Relaxed structures from a DFT study of Ni on Nb's site in Nb2O5 (C2/c)

They can include metastable forms and reference structures, such as a clean host or a free molecule. Learned potentials proposed many of the starting structures, and made any amorphous part.

A periodic cell (Nb19NiO50, charge +2, net moment 1 μB), relaxed in DD-RSH-CAM with forces of up to 0.59 eV/Å left:
70
Lattice="6.3972 -7.3394 0.0298 -7.8231 -2.4465 5.3619 -4.9713 -7.3394 -5.4214" pbc="T T T"
O 1.333 -13.965 -4.568
Nb -1.146 -13.305 -4.129
Nb -3.662 -10.793 -3.985
Ni -3.175 -6.153 -3.567
O -1.714 -10.062 -3.383
O -1.732 -14.971 -3.349
O -4.237 -9.374 -2.856
O 2.206 -11.996 -2.794
O -0.754 -12.473 -2.625
O -7.173 -10.02 -2.589
O -0.717 -7.597 -2.567
O -3.261 -11.8 -2.123
O 3.205 -9.473 -2.018
O -3.193 -7.04 -1.848
Nb -4.106 -13.278 -1.422
Nb 2.223 -11.037 -1.351
Nb -1.358 -10.909 -1.38
Nb -7.833 -8.551 -1.408
Nb 2.194 -6.136 -1.424
O -5.979 -12.999 -1.25
O 0.411 -10.362 -1.324
O -6.046 -7.929 -1.332
Nb -1.342 -6.084 -1.286
O 0.42 -5.474 -1.29
Nb -4.217 -8.488 -1.24
O -8.801 -11.907 -0.751
O -2.6 -14.408 -0.671
O -2.425 -9.453 -0.688
O 3.952 -6.986 -0.662
O -2.397 -4.559 -0.663
O -4.899 -10.119 -0.169
O 1.519 -7.58 -0.089
O -4.866 -5.171 -0.131
O 1.49 -2.574 -0.092
O -5.968 -15.721 -0.018
O -1.502 -12.002 0.001
O -7.978 -14.413 0.087
O -7.954 -9.524 0.088
O -1.45 -2.142 0.109
O -1.413 -7.079 0.185
O -3.979 -12.673 0.623
O -10.269 -10.084 0.6
O -3.938 -7.707 0.682
O -3.925 -2.753 0.699
O 2.294 -5.156 0.751
O -6.69 -11.688 1.336
Nb -8.439 -11.061 1.34
Nb -4.872 -11.081 1.317
O -0.332 -9.224 1.347
Nb -2.122 -8.592 1.345
O -6.718 -6.767 1.265
Nb -8.524 -6.161 1.294
Nb -4.949 -6.158 1.334
Nb -2.224 -3.672 1.339
Nb 1.437 -8.578 1.373
O -0.387 -4.228 1.371
O -3.177 -10.125 1.968
O -3.113 -5.221 2.038
O -9.359 -7.635 2.085
O -5.664 -9.55 2.486
O -5.62 -4.657 2.499
O 0.777 -7.073 2.631
O -8.55 -5.112 2.721
O -2.179 -7.634 2.827
O -4.656 -7.029 3.342
O -4.68 -2.114 3.356
Nb -5.651 -3.657 3.947
Nb -2.881 -11.019 3.994
O -1.055 -10.415 3.958
Nb -2.86 -6.079 4.02

A periodic cell (Nb19NiO50, charge +1), relaxed in DD-RSH-CAM with forces of up to 0.22 eV/Å left:
70
Lattice="6.3972 -7.3394 0.0298 -7.8231 -2.4465 5.3619 -4.9713 -7.3394 -5.4214" pbc="T T T"
O 1.377 -13.955 -4.66
Nb -1.149 -13.301 -4.138
Nb -3.676 -10.784 -3.975
Ni -3.115 -6.243 -3.614
O -1.738 -14.966 -3.381
O -1.728 -10.092 -3.365
O 2.225 -12.059 -2.793
O -4.235 -9.371 -2.844
O -0.756 -12.486 -2.622
O -7.15 -10 -2.61
O -0.743 -7.588 -2.566
O -3.268 -11.808 -2.114
O 3.175 -9.486 -2.064
O -3.167 -7.042 -1.834
Nb -4.101 -13.283 -1.409
Nb 2.229 -11.069 -1.374
Nb -1.353 -10.9 -1.387
Nb -7.824 -8.547 -1.415
O -6.016 -7.869 -1.376
Nb 2.171 -6.135 -1.417
O 0.425 -10.378 -1.343
Nb -1.372 -6.106 -1.27
O 0.411 -5.483 -1.308
O -5.976 -12.991 -1.243
Nb -4.248 -8.479 -1.208
O -8.793 -11.93 -0.755
O -2.601 -14.404 -0.664
O -2.389 -9.446 -0.672
O 3.951 -6.995 -0.66
O -2.407 -4.561 -0.659
O -4.877 -10.077 -0.15
O 1.507 -7.583 -0.089
O -4.875 -5.154 -0.105
O 1.455 -2.666 -0.125
O -5.839 -15.683 -0.008
O -1.506 -12.007 -0.01
O -7.958 -14.433 0.092
O -7.798 -9.483 0.059
O -1.471 -2.161 0.075
O -1.393 -7.057 0.209
O -4.002 -12.666 0.628
O -10.215 -10.173 0.57
O -3.933 -7.681 0.692
O 2.286 -5.165 0.749
O -3.935 -2.753 0.699
O -6.75 -11.646 1.247
Nb -4.995 -11.112 1.321
Nb -8.62 -10.986 1.296
O -6.719 -6.74 1.289
Nb -8.539 -6.153 1.291
Nb -2.225 -3.669 1.332
O -0.34 -9.22 1.358
Nb -2.154 -8.62 1.36
Nb 1.432 -8.585 1.376
Nb -4.959 -6.109 1.383
O -0.402 -4.241 1.381
O -3.168 -10.108 1.995
O -3.105 -5.217 2.046
O -9.363 -7.622 2.066
O -5.674 -9.565 2.495
O 0.772 -7.079 2.642
O -5.585 -4.641 2.579
O -8.556 -5.095 2.715
O -2.177 -7.629 2.834
O -4.657 -7.044 3.357
O -4.655 -2.098 3.364
Nb -2.879 -11.005 3.972
O -1.057 -10.415 3.991
Nb -2.844 -6.093 4.028
Nb -5.636 -3.616 4.056

A periodic cell (Nb19NiO50, charge -1, net moment 2 μB), relaxed in DD-RSH-CAM:
70
Lattice="6.3972 -7.3394 0.0298 -7.8231 -2.4465 5.3619 -4.9713 -7.3394 -5.4214" pbc="T T T"
Nb -0.574 -13.529 -4.066
Nb -3.513 -11.062 -4.077
O -5.261 -6.717 -4.013
Ni -3.471 -6.097 -3.79
O -1.701 -15.006 -3.383
O -1.759 -10.126 -3.384
O 2.146 -11.884 -2.771
O -4.231 -9.53 -2.812
O -0.76 -12.467 -2.611
O -7.141 -10.05 -2.627
O -0.775 -7.587 -2.616
O -3.273 -6.96 -2.104
O -3.283 -11.919 -2.05
O 3.164 -9.424 -2.011
Nb -1.414 -10.995 -1.408
Nb -7.824 -8.554 -1.43
Nb -4.228 -8.529 -1.371
O -6.039 -7.923 -1.384
Nb -1.451 -6.073 -1.414
O 0.355 -5.482 -1.37
Nb -4.194 -13.407 -1.341
O -6.016 -12.91 -1.316
Nb 2.164 -10.963 -1.32
O 0.337 -10.348 -1.313
Nb 2.16 -6.082 -1.295
O -2.52 -14.397 -0.673
O -8.797 -11.952 -0.748
O -2.452 -9.454 -0.728
O -2.449 -4.552 -0.699
O 3.984 -7.01 -0.636
O -4.924 -10.021 -0.121
O 1.488 -7.583 -0.087
O -4.935 -5.119 -0.099
O 1.459 -2.72 -0.11
O -4.927 -15.094 -0.04
O -7.829 -9.521 0.04
O -1.5 -7.077 0.035
O -7.861 -14.451 0.065
O -1.514 -12.003 0.057
O -1.469 -2.188 0.076
O -10.252 -10.222 0.542
O -3.98 -12.57 0.661
O -3.959 -7.634 0.656
O 2.412 -5.206 0.669
O -3.942 -2.743 0.698
O -6.761 -11.608 1.28
Nb -8.653 -11.005 1.26
Nb -5.008 -11.031 1.339
O -0.354 -9.158 1.328
Nb -2.176 -8.596 1.297
O -6.779 -6.732 1.301
Nb -8.602 -6.158 1.28
O -0.37 -4.299 1.341
Nb -2.163 -3.707 1.318
Nb 1.458 -8.571 1.391
Nb -4.981 -6.114 1.364
O -3.14 -10.095 1.992
O -9.593 -7.683 1.959
O -3.127 -5.218 1.999
O -5.624 -9.534 2.599
O 0.764 -7.097 2.63
O -5.601 -4.663 2.617
O -8.603 -5.164 2.744
O -2.178 -7.59 2.755
O -4.66 -2.122 3.348
O -4.654 -7.036 3.361
Nb -2.889 -10.983 4.003
O -1.075 -10.391 4.002
Nb -2.873 -6.112 4.019
Nb -5.68 -3.6 4.086

A periodic cell (Nb19NiO50, charge -1, net moment 4 μB), relaxed in DD-RSH-CAM with forces of up to 0.20 eV/Å left:
70
Lattice="6.3972 -7.3394 0.0298 -7.8231 -2.4465 5.3619 -4.9713 -7.3394 -5.4214" pbc="T T T"
Nb -0.611 -13.533 -4.071
Nb -3.521 -11.05 -4.072
O -5.324 -6.759 -4.014
Ni -3.475 -6.122 -3.837
O -1.723 -15.015 -3.381
O -1.757 -10.108 -3.392
O 2.181 -11.967 -2.796
O -4.233 -9.529 -2.81
O -0.771 -12.462 -2.612
O -7.151 -10.043 -2.631
O -0.76 -7.59 -2.606
O -3.275 -11.901 -2.053
O -3.245 -7.006 -2.053
O 3.161 -9.456 -2.016
Nb -4.194 -13.401 -1.364
Nb -1.403 -10.994 -1.412
Nb -7.819 -8.545 -1.43
Nb -4.22 -8.535 -1.36
O -6.041 -7.923 -1.372
Nb -1.442 -6.088 -1.396
O 0.359 -5.483 -1.36
O -6.02 -12.896 -1.319
Nb 2.176 -11.001 -1.338
O 0.37 -10.367 -1.335
Nb 2.157 -6.082 -1.299
O -2.519 -14.387 -0.678
O -8.811 -11.937 -0.736
O -2.444 -9.459 -0.715
O -2.448 -4.561 -0.7
O 3.97 -7.013 -0.642
O -4.919 -15.045 -0.111
O -4.925 -10.027 -0.115
O 1.486 -7.59 -0.093
O -4.923 -5.133 -0.108
O 1.457 -2.695 -0.101
O -7.84 -9.518 0.041
O -7.862 -14.449 0.064
O -1.501 -11.992 0.051
O -1.482 -7.077 0.064
O -1.474 -2.189 0.072
O -10.287 -10.162 0.577
O -3.975 -12.569 0.66
O -3.957 -7.639 0.675
O 2.396 -5.197 0.663
O -3.945 -2.759 0.671
O -6.77 -11.612 1.283
Nb -8.652 -10.99 1.264
Nb -5.011 -11.037 1.34
O -0.355 -9.17 1.334
Nb -2.176 -8.596 1.309
O -6.766 -6.727 1.302
Nb -8.592 -6.152 1.291
O -0.375 -4.291 1.34
Nb -2.169 -3.705 1.317
Nb 1.453 -8.578 1.381
Nb -4.977 -6.118 1.366
O -3.149 -10.097 2
O -9.528 -7.663 1.985
O -3.131 -5.214 2.005
O -5.628 -9.54 2.599
O 0.764 -7.082 2.604
O -5.606 -4.652 2.617
O -8.588 -5.139 2.744
O -2.18 -7.59 2.768
O -4.656 -7.029 3.363
O -4.669 -2.119 3.351
Nb -2.888 -10.983 4.002
O -1.078 -10.373 4.014
Nb -2.874 -6.103 4.025
Nb -5.688 -3.595 4.082
